DFT results

formula	space group	system	method	remark	result	lab value
S	P3_221	-	PET-MAD-S 1.6+D3(BJ) (machine-learned potential)	without LO-TO splitting	highest optical phonon frequency at Γ 459 1/cm	S (orthorhombic (rhombic), Fddd): highest zone-centre phonon 473 cm⁻¹ (polycrystal, 300 K, Raman-active Ag internal mode, Raman scattering)
Bi2S3	-	2D form	LAK	-	calculated direct band gap 2.082 eV	-
cubic perovskite SnPbO3	-	-	GW (G0W0@LDA)	-	calculated direct band gap 3.509 eV	SnPbO3 (Fd-3m): band gap 2.8 eV (powder, UV-vis diffuse reflectance)
In2NSb	Pmn2_1	-	r²SCAN	-	cell parameter a 3.428 Å; length of lattice vector b 8.828 Å; cell parameter along the c axis 5.953 Å; D_calc 6.735 g/cc; mean NN distance 2.355 Å	-